Task: estimate the DFT-PBEsol result for HfLu2SrO6 [R-3] ((0001) in-plane biaxial strain of -2%).
Answer: computed minimum direct band gap 4.413 eV

Q: What does PBEsol0 give for SnGe5SeTe5 [Cm] (+3% uniaxial strain along [001]) (remark: doubtful: the cells may differ in a second way, such as a distortion that only some of them made, so their differences needn't come from the stated change)?
A: The computed minimum direct band gap is 1.282 eV.

Q: What does DFT-HSE06 give for TaSn2Sc3Ca3O14 [P321]?
A: The computed minimum direct band gap is 4.704 eV.

Q: What does DFT-r2SCAN give for MgTe [F-43m] (at 1.5 GPa)?
A: The computed minimum direct band gap is 3.282 eV.
As measured, MgTe (F-43m) at ambient pressure has a band gap of 3.6 eV.

Task: estimate the RS-DDH result for C6H8O5 [P2/c] (at 4 GPa).
Answer: computed minimum direct band gap 5.612 eV

Q: What does DFT-HSE06 give for InAgCdMgS4 [Cm] (under +3.6% shear between [001] and [010])?
A: The computed minimum direct band gap is 1.552 eV and the median energy of optical excitations is 7.010 eV.

Task: estimate the DFT-r2SCAN result for ScAgO2 [P63/mmc] (on the lattice of LuAgO2).
Answer: computed minimum direct band gap 2.888 eV

Q: What does DFT-HSE06 give for thortveitite (Sc2Si2O7) [C2/m] (at 10 GPa)?
A: The computed minimum direct band gap is 6.883 eV and the median energy of optical excitations is 12.32 eV.

Task: estimate the DFT-PBEsol result for SnCs2F6 [Fm-3m].
Answer: computed minimum direct band gap 5.682 eV

Q: What does DD-r²SCANH give for TaCa2ScO6 [Fm-3m] (in the unit cell of ScPb2TaO6)?
A: The computed minimum direct band gap is 5.428 eV.

Task: estimate the TASK result for PtS2 [R-3m] (at 6 GPa).
Answer: computed minimum direct band gap 1.480 eV

Q: What does B3LYP give for Zn2AgSr2Sb3 [P63/mmc] (at 0.5 GPa) (remark: doubtful)?
A: The computed minimum direct band gap is 0.217 eV.

Task: estimate the r²SCAN50 result for K2SiAsP [Ima2] (-2.4% [001] uniaxial strain).
Answer: computed minimum direct band gap 4.556 eV

Task: estimate the LDA (VWN) result for Ca4SSe3 [R-3m].
Answer: computed minimum direct band gap 2.782 eV

Q: What does TASK give for Hf2La2O5Se2 [I4/mmm] ((001) in-plane biaxial strain of -1.5%)?
A: The computed minimum direct band gap is 2.793 eV.

Q: What does DFT-r2SCAN give for chalcopyrite AlCuSe2 ((100) in-plane biaxial strain of +1.5%)?
A: The computed minimum direct band gap is 1.460 eV.
As measured, unstrained AlCuSe2 (chalcopyrite, I-42d) has a band gap of 2.7 eV (298 K).

Task: estimate the DFT-PBEsol result for Sc2Se3 [Fddd] ((001) in-plane biaxial strain of +1%).
Answer: computed minimum direct band gap 0.401 eV
Measurements on unstrained Sc2Se3 (Fddd) find a band gap of 2.13 eV.

Q: What does DFT-HSE06 give for MgGa2SnN4 [Pmm2]?
A: The computed minimum direct band gap is 1.721 eV.

Task: estimate the DFT-HSE06 result for LuF3 [P63/mmc].
Answer: computed minimum direct band gap 10.08 eV

Task: estimate the DFT-HSE06 result for Ca2Mg2CsAs3 [Pmmm].
Answer: computed minimum direct band gap 1.817 eV

Q: What does DFT-HSE06 give for Cd4PbS5 [R3m]?
A: The computed minimum direct band gap is 2.270 eV.

Task: estimate the DFT-HSE06 result for MgSr2S3 [P-3m1].
Answer: computed minimum direct band gap 4.093 eV, modulus of rigidity (Hill average) 32.63 GPa, E_VRH 82.46 GPa, c11 95.00 GPa, c12 42.33 GPa and c13 36.08 GPa

Q: What does r²SCAN-L give for SnPt2SSe5 [P3m1]?
A: The computed minimum direct band gap is 0.914 eV.

Q: What does DFT-HSE06 give for CdSnMg2Se4 [C2/m]?
A: The computed minimum direct band gap is 2.153 eV.

Task: estimate the DFT-HSE06 result for Pb2Cd2SnS5 [I4mm] (-1% biaxial strain in the (110) plane).
Answer: computed minimum direct band gap 0.931 eV, energy relative to the unstrained structure 1.958 meV atom⁻¹ and mean in-plane stress (negative in compression) -1.205 GPa

Q: What does B3LYP give for Pt3S5Se [R3]?
A: The computed minimum direct band gap is 1.883 eV.

Task: estimate the HSE12 result for Bi7SbS12 [Pm].
Answer: computed minimum direct band gap 2.217 eV

Q: What does DD-RSH-CAM give for Ca2MoSeO8 [I-4] (+3.6% shear strain between [110] and [001])?
A: The computed minimum direct band gap is 7.268 eV.

Task: estimate the revPBE0 result for double perovskite TaLa2LiO6 (remark: doubtful: the step to a band edge, which was taken from another method's bands, may not hold here).
Answer: computed minimum direct band gap 6.534 eV

Task: estimate the HSE06+D3 result for C4H4Cl2HgN2O [P21/c].
Answer: computed minimum direct band gap 4.360 eV

Task: estimate the DFT-r2SCAN result for Al5GaN5As [P1] (-1.2% biaxial strain in the (001) plane).
Answer: computed minimum direct band gap 1.640 eV

Task: estimate the DFT-HSE06 result for Zn2SiO4 [I-42d] (at 5 GPa).
Answer: computed minimum direct band gap 4.890 eV
Experiment gives Zn2SiO4 (willemite, R-3) at ambient pressure a band gap of 5.4 eV.